At the DFT (r2SCAN) level, Sc2CS [P3m1, trigonal] ((0001) in-plane biaxial strain of -2.25%, no out-of-plane cell relaxation) shows a calculated Eg of 1.4 eV. According to DFT (PBE), wurtzite aluminium antimonide (biaxially strained by +0.5% in the (0001) plane) has a unit cell dimension a of 4.416 Å, a c of 7.217 Å, a ρ of 4.053 g/cc, a mean NN distance of 2.704 Å, a shortest bond length from Sb to its first coordination sphere of 2.704 Å and a first-shell Sb bond distance (max.) of 2.708 Å. As measured, unstrained AlSb (cubic, F-43m) has a density of 4.26 g/cm³ (298 K). At the DFT (LDA) level, Zr3CN2 [C2/m] shows a density of electronic states g(E) within roughly 0.4 eV on either side of the Fermi level of 0.283 states/eV per atom. At the DFT (PBE) level, ScPO4 [I-4] (+2.4% biaxial strain in the (001) plane) shows a calculated min. direct gap of 4.964 eV. According to DFT (PBEsol), NaLiV2Se4 [P2/m] (+0.75% uniaxial strain along [001]) has a unit cell dimension a of 6.455 Å, a cell length b of 3.596 Å, a c of 6.655 Å, a ρ of 4.814 g/cc, a mean NN distance of 2.608 Å and a shortest bond length from V to its first coordination sphere of 2.518 Å. At the PET-OMat-S (machine-learned potential) level, WFeZn2 [P4/mmm] shows an elastic stiffness coefficient c11 of 339.5 GPa, an elastic stiffness coefficient c12 of 55.40 GPa, an elastic stiffness coefficient c13 of 107.4 GPa, an elastic stiffness coefficient c33 of 185.6 GPa and an elastic stiffness coefficient c44 of 83.97 GPa. According to DFT (PBE), Sc2GeSiO7 [Cm, monoclinic] (at 12 GPa) has a unit cell dimension a of 6.376 Å, a cell length b of 8.400 Å, a c of 4.744 Å, a ρ of 4.030 g/cc, a mean NN distance of 1.740 Å and a shortest bond length from O to its first coordination sphere of 1.598 Å. According to DFT (PBE), 4H-SiC [P63mc] (+1% uniaxial strain along [0001]) has an average electron effective mass of 0.35 m_e. Experimentally, unstrained SiC (4H, P63mc) has an electron mass of 0.36 m_e (300 K). According to DFT (LDA), HfVO4 [Pmc21] (+1% uniaxial strain along [001]) has a unit cell dimension a of 3.814 Å, a cell length b of 9.021 Å, a c of 5.886 Å, a ρ of 4.812 g/cc, a mean NN distance of 1.855 Å and a shortest bond length from Hf to its first coordination sphere of 1.906 Å. According to DFT (r2SCAN), yttrium scandium nitride (YSc4N5) [I4/m, tetragonal] (biaxially strained by +1% in the (110) plane) has a total energy per atom referenced to zero strain of 3.300 meV per atom and a half-trace of the in-plane stress tensor (compression negative) of 4.285 GPa. At the RPBE level, cubic boron monoarsenide [F-43m, cubic] (biaxially strained by -0.8% in the (001) plane) shows an average volume per atom of 14 A^3/atom. In the lab, unstrained BAs (F-43m) shows a volume of 13.63 Å³/atom (diffraction). According to vdW-DF-cx, scandium aluminum oxide (ScAl3O6) [Cm, monoclinic] (biaxially strained by +3.6% in the (100) plane) (remark: doubtful) has an average electron effective mass of 1.23 m_e. According to DFT (LDA), TaNb [Cmmm] has a density of electronic states g(E) within roughly 0.2 eV on either side of the Fermi level of 1.353 states/eV per atom and a mean magnitude of the group velocity on the Fermi surface of 5.571 10⁵ m/s. At the DFT (PBEsol) level, Mn2PdSSe2 [P3m1, trigonal] (in the Mn2NiSSe2 lattice) shows a density of electronic states g(E) within roughly 0.2 eV on either side of the Fermi level of 0.465 states/eV per atom, a spin polarisation near the Fermi level of 13.49 % and a largest on-site spin moment of 3.571 μB. At the DFT (PBE) level, tantalum niobium phosphide (TaNbP2) [Imm2, orthorhombic] shows an average volume per atom of 16 A^3/atom. At the DFT (PBEsol) level, cubic Laves phase LaAl2 [Fd-3m] shows a heat of formation of -0.5 eV per atom. Experimentally, it has a formation enthalpy of -36 kcal/mol (298 K). At the DFT (PBE) level, BaCaHf2O6 [P4/mmm] shows a lowest Γ-point phonon frequency excluding acoustic modes (imaginary reported as negative) of -125.7 cm⁻¹. At the DFT (PBEsol) level, the Mg-Au-Zn compound MgAu6Zn [P4/mmm, tetragonal] shows an average volume per atom of 17 A^3/atom. At the HSE06@PBE level, trisilicon tetranitride [Fd-3m, cubic] (in the Ge3N4 lattice) shows a calculated min. direct gap of 3.878 eV. Experiment gives unstrained Si3N4 (c (cubic), Fd-3m) a band gap of 4.8 eV. At the r2SCAN+D3(BJ) level, AlSe [C2/m] shows an average volume per atom of 26 A^3/atom. According to HSE06@PBE, magnesium yttrium oxide (MgY2O4) [I4/mmm, tetragonal] has a calculated Eg of 4.8 eV. At the LAK level, InAlB2N4 [R3m, rhombohedral] shows an average electron effective mass of 0.45 m_e. According to PBE+D3(BJ), Mo2SSe2Te [P3m1, trigonal] (biaxially strained by +1.5% in the (0001) plane) has a total energy per atom referenced to zero strain of 5.661 meV per atom and a half-trace of the in-plane stress tensor (compression negative) of 3.073 GPa. According to PET-OMat-S (machine-learned potential), scandium gallium nitride (Sc3GaN4) [Fmmm, orthorhombic] has an average volume per atom of 11 A^3/atom. At the vdW-DF-cx level, MgIr2Ge [Fm-3m] shows a density of electronic states g(E) within roughly 0.2 eV on either side of the Fermi level of 0.317 states/eV per atom and a mean magnitude of the group velocity on the Fermi surface of 3.078 10⁵ m/s. At the PBE+D3(BJ) level, HfSnSe4 [P2/m] shows a ρ of 6.745 g/cc, a mean NN distance of 2.687 Å, a unit cell dimension a of 6.022 Å, a cell length b of 3.759 Å, a c of 6.670 Å and a β (conventional cell) of 91.64 degrees. According to DFT (PBEsol), hafnium vanadium niobium nitride (HfVNb2N4) [P2/m, monoclinic] has a ρ of 9.530 g/cc, a mean NN distance of 2.149 Å, a unit cell dimension a of 5.291 Å, a cell length b of 3.070 Å, a c of 5.362 Å and a β (conventional cell) of 109.5 degrees. According to Tersoff (force field), Ge3Si5 [Cm, monoclinic] ([100] axis strained uniaxially by -0.75%) has a lowest Γ-point phonon frequency excluding acoustic modes (imaginary reported as negative) of 135.9 cm⁻¹. At the WC level, W2MoCrN4 [P-3m1] (remark: doubtful) shows a density of electronic states g(E) within roughly 0.2 eV on either side of the Fermi level of 0.451 states/eV per atom. At the DFT (PBE) level, hafnium titanium nitride (Hf2Ti3N5) [R-3m, rhombohedral] ([0001] axis strained uniaxially by -1.5%) shows an average volume per atom of 10 A^3/atom. According to DFT (LDA), scandium aluminum nitride (ScAlN2) [Pna2_1, orthorhombic] (remark: doubtful: it relaxed to a cell whose proportions differ from the given one's by over 8%) has an average volume per atom of 11 A^3/atom. According to DFT (PBE), cobalt titanium tungsten oxide (Co2TiWO8) [Amm2, orthorhombic] (remark: not the ground state) has a largest on-site spin moment of 2.657 μB.